Within r2SCAN, Al₂Cu₂Si₃P₇ (C2, no. 5) is found to have a calculated density of 3.09 g/cm³, a cohesive energy Ec of 4.15 eV atom⁻¹ and a DOS at the Fermi level of 0.397 per eV per atom.

zirconium silicon telluride (P4/nmm, no. 129) was studied in optB88-vdW, where its V/N equals 23 Å3/atom. In experiments on it, the volume is 21.58 Å³/atom (diffraction).

BiSnSbO6 (P312) was studied in a calculation of effective masses (r2SCAN on HSE06's structure, without spin-orbit coupling), where its hole effective mass in the lightest direction equals 0.54 m_0, its mh* along the heaviest direction equals 0.77 m_0, its splitting between the top two valence bands at the VBM equals 1.34 eV, its closest approach in energy of the next band to the lowest conduction band in the vicinity of the CBM equals 1.90 eV and its smallest energy separation to the next band among states near the valence band maximum equals 1.13 eV.

Within linear response in PBEsol, SrRh3As (P4mm) is found to have a λep of 0.47.

Zn₂Li₃SbO₆ (C2/m, no. 12) was studied in r2SCAN, where its enthalpy of formation equals -1.9 eV atom⁻¹.

Cd2SnSe4 (I-4) was studied in r2SCAN+rVV10, where its calculated min. direct gap equals 1.19 eV.

Within r2SCAN, averaged at 300 K, PtNa₂O₂ (Immm, no. 71) is found to have a ⟨mh*⟩ of 2.56 m_0.

Within HSE06, PbGe3Te4 (R3m) is found to have a calculated VBM–CBM gap of 1.0 eV.

Within r2SCAN, gittinsite (ZrCaSi₂O₇) is found to have an enthalpy of formation of -3.3 eV atom⁻¹.

Within an optimally tuned hybrid (PBE-based, with a spin-orbit correction), BiH₃F₆ (Pm3̄, no. 200) is found to have a calculated Eg,dir − Eg,fund (OT hybrid functional) of 0.18 eV.

HgSrCl₄ (I4̄2m, no. 121) was studied in HSE06, where its calculated VBM–CBM gap equals 3.7 eV.

Li3TlCl6 (R3) was studied in r2SCAN, of the electrons alone, at long wavelengths, where its double refraction equals 0.002 and its refractive index equals 1.862.

BeTiSi (P6₃/mmc, no. 194) was studied in r2SCAN, where its magnetic moment per atom equals 0.0 μ_B/atom.

rubidium fluoride (P6₃/mmc, no. 194) was studied in r2SCAN, where its V/N equals 22 Å3/atom. In the lab, RbF (Fm-3m) shows a volume of 22.43 Å³/atom (diffraction).

Within r2SCAN, Pd₂YSi₂ (I4/mmm, no. 139) is found to have a bulk resistivity at room temperature of 14 micro-ohm cm.

TiGeTe₆ (C2/m, no. 12) was studied in r2SCAN+rVV10, where its m*_DOS,e equals 0.59 m_0, its lightest principal electron mass equals 0.20 m_0, its effective electron mass mn* in the direction of largest mass equals 1.10 m_0, its splitting between the lowest and next conduction bands at the conduction band minimum equals 0.49 eV, its valence-band DOS effective mass equals 1.58 m_0 and its hole effective mass in the lightest direction equals 0.19 m_0.

CuBa₃Li₂As₃ (P6̄m2, no. 187) was studied in r2SCAN+rVV10, where its electron effective mass equals 0.80 m_0.

Within r2SCAN, averaged at 300 K, SnNaAs (Pca2₁, no. 29) is found to have a ⟨mh*⟩ of 0.77 m_0.

Within r2SCAN, NiNbGe (Pnma, no. 62) is found to have a magnetic moment per atom of 0.0 μ_B/atom.

Pb2ZrTiO6 (I4mm) was studied in an optimally tuned hybrid (PBE-based, with a spin-orbit correction), where its calculated Eg,dir − Eg,fund (OT hybrid functional) equals 0.46 eV.

K2CaH4 (I4/mmm) was studied in r2SCAN, where its ε_elec from r2SCAN equals 2.74.

Within r2SCAN+rVV10, PtPdLi₂ (Pnnm, no. 58) is found to have a V/N of 13 Å3/atom.

Within r2SCAN+rVV10, Hg₄I (P6/mmm, no. 191) is found to have an enthalpy of formation of 0.0 eV atom⁻¹.

LuZn2In (Fm-3m) was studied in r2SCAN, where its calculated density equals 9.15 g/cm³, its energy relative to competing phases equals 152 meV per atom, its cohesive energy Ec equals 2.67 eV atom⁻¹ and its DOS at the Fermi level equals 0.19 per eV per atom.

Within r2SCAN, CuC₄N₃ (Cc, no. 9) (remark: without LO-TO splitting) is found to have a maximum zone-center phonon frequency (no LO-TO splitting) of 2304 cm-1.

Within r2SCAN, IrNiTc (Cmcm, no. 63) is found to have a V/N of 13 Å3/atom.

Ge5H2I2 (P-3m1) was studied in r2SCAN+D4, where its calculated density equals 4.68 g/cm³ and its energy relative to competing phases equals 65 meV per atom.

Sn₂In₂Sc (Cmmm, no. 65) was studied in PBE, where its V/N equals 25 Å3/atom.

Within r2SCAN, Li4WO5 (I4/m) is found to have a V/N of 9 Å3/atom.

Y₃RbS₄ (R3̄m, no. 166) was studied in r2SCAN, where its r2SCAN resistivity of a square wire of width 8 nm at 300 K equals 70.5 micro-ohm cm.

Within r2SCAN, K2PdH2 (Fdd2) is found to have a V/N of 23 Å3/atom.

LiYSe2 (R-3m) (temperature: 300) was studied in PET-OMAD, anharmonic (SCPH) (on a structure that the potential relaxed and DFT didn't), where its static frequency of the softest supercell mode at 300 K from SCPH with an MLIP equals 22 cm-1, its static frequency of the softest cell-doubling mode at 300 K (SCPH, machine-learned potential) equals 32 cm-1, its degree of anharmonicity σ at 300 K from SCPH with a machine-learning potential equals 0.26, its vibrational contribution to the free energy at 300 K by SCPH with a machine-learned force field (MLFF) equals -28.5 meV per atom and its lowest temperature of dynamical stability from SCPH with an MLIP equals 0.0 K.